Within r2SCAN+U, Ba<sub>2</sub>Cu<sub>2</sub>La<sub>2</sub>O<sub>11</sub>Ti<sub>2</sub> (P4/mmm) is found to have a maximum local magnetic moment of 0.59 μ_B, a magnetisation μ<sub>0M</sub> of 0.00 T and a FM stabilisation energy against the most favourable competing order of -165 meV per magnetic atom.
Ba<sub>3</sub>Lu<sub>2</sub>O<sub>7</sub> (I4/mmm) was studied in r2SCAN (remark: the magnetic order is undecided), where its maximum local magnetic moment equals 0.30 μ_B, its magnetisation μ<sub>0M</sub> equals 0.12 T, its magnitude of the spin polarisation P at the Fermi energy equals 90 % and its FM stabilisation energy against the most favourable competing order equals 3 meV per magnetic atom.
Within r2SCAN, Ga<sub>8</sub>Mn<sub>5</sub> (R3m) is found to have a maximum local magnetic moment of 3.49 μ_B, a magnetisation μ<sub>0M</sub> of 0.00 T, a magnitude of the spin polarisation P at the Fermi energy of 0.00 % and a FM stabilisation energy against the most favourable competing order of -47 meV per magnetic atom.
ScTaC (P-3m1) was studied in r2SCAN, where its maximum local magnetic moment equals 0.10 μ_B, its magnetisation μ<sub>0M</sub> equals 0.00 T, its magnitude of the spin polarisation P at the Fermi energy equals 0.00 % and its FM stabilisation energy against the most favourable competing order equals -24 meV per magnetic atom.
Within r2SCAN, FeNiS<sub>4</sub> (P2<sub>1</sub>/c) is found to have a maximum local magnetic moment of 1.23 μ_B, a magnetisation μ<sub>0M</sub> of 0.00 T and a FM stabilisation energy against the most favourable competing order of -60 meV per magnetic atom.
Mn<sub>2</sub>O<sub>6</sub>SbV (Pnma) was studied in r2SCAN+U, where its maximum local magnetic moment equals 4.05 μ_B, its magnetisation μ<sub>0M</sub> equals 0.00 T and its FM stabilisation energy against the most favourable competing order equals -13 meV per magnetic atom.
AlFe<sub>6</sub>Ge (P4/mmm) was studied in r2SCAN, where its maximum local magnetic moment equals 2.65 μ_B, its magnetisation μ<sub>0M</sub> equals 1.77 T, its magnitude of the spin polarisation P at the Fermi energy equals 26 % and its FM stabilisation energy against the most favourable competing order equals 115 meV per magnetic atom.
Fe8Ga (I4/mmm) was studied in r2SCAN, where its maximum local magnetic moment equals 2.78 μ_B, its magnetisation μ<sub>0M</sub> equals 2.26 T, its magnitude of the spin polarisation P at the Fermi energy equals 41 % and its FM stabilisation energy against the most favourable competing order equals 219 meV per magnetic atom.
Within r2SCAN+U, F<sub>4</sub>NiSr (Cmc2<sub>1</sub>) is found to have a maximum local magnetic moment of 1.73 μ_B, a magnetisation μ<sub>0M</sub> of 0.00 T and a FM stabilisation energy against the most favourable competing order of -31 meV per magnetic atom.
CrCuO<sub>3</sub>SSr<sub>2</sub> (P4/nmm) was studied in HSEsol, where its maximum local magnetic moment equals 2.27 μ_B, its magnetisation μ<sub>0M</sub> equals 0.00 T and its FM stabilisation energy against the most favourable competing order equals -17 meV per magnetic atom.
In the lab, CrF3 (R-3c) shows an ordered moment of 3 μB (for Cr, 4.2 K). Within r2SCAN+rVV10, CrF3 (R-3c) is found to have a maximum local magnetic moment of 2.37 μ_B, a magnetisation μ<sub>0M</sub> of 0.00 T and a FM stabilisation energy against the most favourable competing order of -9 meV per magnetic atom.
When SrMnO3 (Pm-3m) is measured, the ordered moment is 2.6 μB (for Mn, 77 K, neutron diffraction). Within r2SCAN+U, hexagonal strontium manganite (P6<sub>3</sub>/mmc) is found to have a maximum local magnetic moment of 2.51 μ_B, a magnetisation μ<sub>0M</sub> of 0.00 T and a FM stabilisation energy against the most favourable competing order of -71 meV per magnetic atom.